First-principles data

We ran DFT (PBEsol) on P substituting for C (next to 3 Si and 1 Ta) in TaSiC2 (P63mc) (1 in 16) and found that its cell length a is 3.212 angstrom, its c is 11.19 angstrom, its mean distance between the dopant and its 4 nearest neighbours is 2.258 angstrom and its relative change in volume per atom is 2.871 %.
When a B-on-C substitution (site 1 of 4) in trigonal GeSi₄C₄Sn (P3m1) (1 in 12) is calculated with DFT (PBE), the cell length a is 3.324 angstrom, the c is 14.19 angstrom, the mean distance between the dopant and its 4 nearest neighbours is 2.011 angstrom and the relative change in volume per atom is 1.569 %.
When As substituting for S in Pt2SSe2Te (P3m1) (1 in 4) is calculated with PBE+D3(BJ), the cell length a is 3.809 angstrom, the c is 9.582 angstrom, the mean distance between the dopant and its 3 nearest neighbours is 2.536 angstrom and the relative change in volume per atom is 0.644 %.
We ran DFT (PBE) on scheelite-type YVO₄ and found that its cell length a is 5.066 angstrom, its c is 11.30 angstrom, its crystallographic density Dx is 4.668 g/cc, its mean NN distance is 1.843 angstrom and its mean interatomic distance between yttrium and its 8 nearest neighbouring atoms is 2.385 angstrom. In experiments on YVO4 (I41/a), a = 5.032, c = 11.233 Å (powder, synchrotron X-ray diffraction). In experiments on YVO4 (I41/amd), the density is 4.22 g/cm³ (298 K).
We ran DFT (PBEsol) on monoclinic Pb₅S₄Se (C2/m) and found that its cell length a is 7.271 angstrom, its lattice constant b is 4.198 angstrom and its c is 17.31 angstrom.
When orthorhombic LiMg₁₄Sn (Amm2) is calculated with r2SCAN meta-GGA, the cell length a is 10.22 angstrom, the lattice constant b is 6.338 angstrom and the c is 11.01 angstrom.
When monoclinic Ge₃Si₅ (Pm) is calculated with DFT (PBE), the cell length a is 6.821 angstrom, the lattice constant b is 3.948 angstrom, the c is 6.827 angstrom and the angle β between the conventional lattice vectors a and c is 109.4 degrees.
We ran DFT (PBEsol) on a S-on-Se substitution in tetragonal MgSc₂Se₄ (I4₁/amd) (1 in 16) and found that its cell length a is 7.824 angstrom, its c is 11.04 angstrom, its mean distance between the dopant and its 4 nearest neighbours is 2.554 angstrom and its relative change in volume per atom is -0.894 %.
We ran DFT (PBEsol) on Cu6SnGe (Pmm2) and found that its cell length a is 4.197 angstrom, its lattice constant b is 5.433 angstrom and its c is 4.575 angstrom.
When CdHgZnS3 (Cm) is calculated with r2SCAN meta-GGA, the cell length a is 13.37 angstrom, the lattice constant b is 4.022 angstrom and the c is 11.57 angstrom.
We ran DFT-LDA on a sheet of Sb2Se2Te and found that its cell length a is 4.053 angstrom and its out-of-plane distance between the outermost atoms is 6.901 angstrom.
We ran r2SCAN meta-GGA on Ge2SiC3 (Cm) and found that its cell length a is 10.52 angstrom, its lattice constant b is 3.183 angstrom and its c is 4.636 angstrom.
We ran DFT (PBE) on Ga5AlP6 (P3m1) and found that its cell length a is 3.880 angstrom and its c is 19.18 angstrom.
When a Ta-on-W substitution in tetragonal WO₃ (P4/ncc) (1 in 8) is calculated with DFT (PBEsol), the cell length a is 5.366 angstrom, the c is 7.813 angstrom and the mean distance between the dopant and its 6 nearest neighbours is 1.974 angstrom.
We ran DFT (PBEsol) on an Al-on-Ge substitution (site 1 of 2) in monoclinic Ge₃Si₃N₈ (C2) (1 in 6) and found that its cell length a is 9.354 angstrom, its lattice constant b is 6.639 angstrom, its c is 6.574 angstrom, its mean distance between the dopant and its 4 nearest neighbours is 1.867 angstrom and its relative change in volume per atom is 0.196 %.
We ran DFT (PBEsol) on orthorhombic CdZn₃O₄ (Amm2) and found that its cell length a is 3.305 angstrom, its lattice constant b is 7.863 angstrom, its c is 8.285 angstrom, its crystallographic density Dx is 5.746 g/cc, its mean NN distance is 1.983 angstrom and its mean interatomic distance between zinc and its 4 nearest neighbouring atoms is 1.989 angstrom.